Computed values

Crystal; Symmetry; System; Theory; Remark; Result; expt.
half-Heusler IrTaGe; -; gap: HSE06, wavelength: 365, period: 100, width: 30, height: 150; an index that was given by hand; a lower bound, with an index that was given by hand; wire-grid extinction ratio (ER) at λ = 365 nm 67.6 dB; -
In3Zn2CdLi3As3P3; Pmm2; carriers: both; HSE06; -; "valence band complexity factor Nv*K* from HSE06 2.0; assured hole complexity factor calculated with the HSE06 hybrid functional 2.0; smallest HSE06 direct gap between the top two valence bands near the band edge 0.17 eV; average effective mass of the heavier carrier (HSE06) 0.25 m0"; -
YTi3B8; P6/mmm; -; r²SCAN; -; magnetization M 0.0 μ_B/atom; -
BaGaC3; P6/mmm; -; r²SCAN; -; V/N 17 Å³ per atom; -
CsCl-type OsHf; -; spin-orbit: if heavy; the Boltzmann equation for a metal (r²SCAN, scaled by Ziman's formula, with PBEsol's spin-orbit correction); -; phonon-limited resistivity at 77 K from the Ziman formula (r2SCAN, including any spin-orbit correction) 0.69 uOhm cm; -
SnGeSeS; Pmc21; temperature: 900, bands: hse06, carriers: electrons, doping: 19; perturbation theory (r²SCAN); -; ε∞ (AMSET input) 13.2; -
InHgO2; R-3m; -; r²SCAN; -; formation energy per atom -1.1 eV per atom; -
SnCuYSe3; R3m; -; HSE06; -; calculated band gap Eg 1.1 eV; -
BeZn2Te3; Cmc21; -; r²SCAN with the gap of HSE06, with independent particles; -; "extinction coefficient k of the film at 633 nm 0.00; n (film, λ = 633 nm) 2.85"; -
ZnCa2As2; Pm; -; r²SCAN; -; "mass per unit volume 4.22 g/cm3; decomposition energy ΔEd (compound minus competing phases) 27 meV atom⁻¹; cohesive energy 3.41 eV per atom"; -
willemite-type zinc germanate; -; -; HSE06; -; V/N 13 Å³ per atom; volume = 13.41 Å³/atom (diffraction)
Rb3TlCu4Ge4Se12; P4cc; temperature: 300; Boltzmann equation in PET-MAD, on a structure that the potential relaxed and DFT didn't; -; "mean lattice thermal conductivity κL at 300 K (BTE, machine learning potential) 0.44 W m⁻¹ K⁻¹; phonon thermal conductivity in the direction of highest conductivity at 300 K from Boltzmann transport calculations with an ML potential 0.72 W m⁻¹ K⁻¹; MLIP-BTE phonon thermal conductivity at 300 K, minimised over all directions 0.31 W m⁻¹ K⁻¹; κph anisotropy ratio (max/min, 300 K, MLFF + BTE) 2.35; directionally averaged lattice thermal conductivity κL of the isotopically pure crystal at 300 K from the phonon BTE with an ML potential 0.45 W m⁻¹ K⁻¹; average phonon linewidth-to-frequency ratio at 300 K from the Boltzmann transport equation with a machine-learned interatomic potential 5.14 %"; -
CaTm5MgS8; P42/mmc; (001) surface; r²SCAN; -; E_surf 0.7 J m-2; -
HgGaF5; C2/c; -; r²SCAN; -; formation energy per atom -2.3 eV per atom; -
TlBiNiMnO6; Pc; -; r²SCAN+U; -; magnetization M 0.5 μ_B/atom; -
Zn3Pd; I4/mmm; -; r²SCAN; -; V/N 14 Å³ per atom; -
rock-salt RbH; Fm-3m; -; r²SCAN with independent particles and HSE06's gap; -; "Abbe number 16.2; polarization anisotropy of the absorption onset 0.00 eV; independent-particle electronic dielectric constant 2.57; photovoltaic efficiency limit for an absorber thickness of 500 nm 0.1 %; absorption coefficient at 589 nm 0.00 per μm"; -
BiSr8Sb3Se2; C2; (112) facet; r²SCAN+rVV10; may be polar; E_surf 0.7 J m-2; -
NiFe3BaP12; R-3; -; r²SCAN; -; "mass per unit volume 5.01 g/cm3; decomposition energy ΔEd (compound minus competing phases) 28 meV atom⁻¹; cohesive energy 4.10 eV per atom; total density of states (TDOS) at EF 0.02 per eV per atom"; -
CuZn2AlTe4; I-4; temperature: 300; Boltzmann equation in r²SCAN; -; "average lattice thermal conductivity at 300 K (r2SCAN) 11.6 W m⁻¹ K⁻¹; minimum over directions of the lattice thermal conductivity κl at 300 K from r2SCAN Boltzmann transport 10.91 W m⁻¹ K⁻¹; max-to-min anisotropy ratio of the phonon thermal conductivity at 300 K from r²SCAN BTE calculations 1.09; r2SCAN BTE mode-averaged phonon linewidth normalized by frequency at 300 K 0.92 %; coherence fraction κC/(κP + κC) at 300 K from r2SCAN BTE calculations 0.77 %"; -
platinum(IV) sulfide; P-3m1; (0001) facet; r²SCAN+rVV10; -; VBM depth below vacuum 6.0 eV; -
NbRbO2F2; Pc; -; r²SCAN; -; calculated band gap Eg 3.0 eV; -
Cu3TiO4; C2/m; -; r²SCAN+U; -; compression modulus 109 GPa; -
CdAgRbTe2; Cccm; (111) facet; r²SCAN+rVV10; -; E_surf 0.4 J m-2; -